Calculated properties

According to DFT-r2SCAN, monoclinic LuNbO4 (space group P2/c) has an average volume per atom of 11.8 Å³ per atom.

At the rev-vdW-DF2 level, trigonal TaPtSe4 (space group P-3m1) shows an average volume per atom of 22.2 Å³ per atom.

At the DFT-r2SCAN level, tetragonal Sr2LiAuO4 (space group P4/mmm) shows an average volume per atom of 14.0 Å³ per atom.

In the lab, unstrained SiC (F-43m) shows a volume of 10.35 Å³/atom (diffraction). At the MEAM (force field) level, 3C-SiC (space group F-43m) ((111)-plane biaxial strain: +2%) shows an average volume per atom of 10.6 Å³ per atom.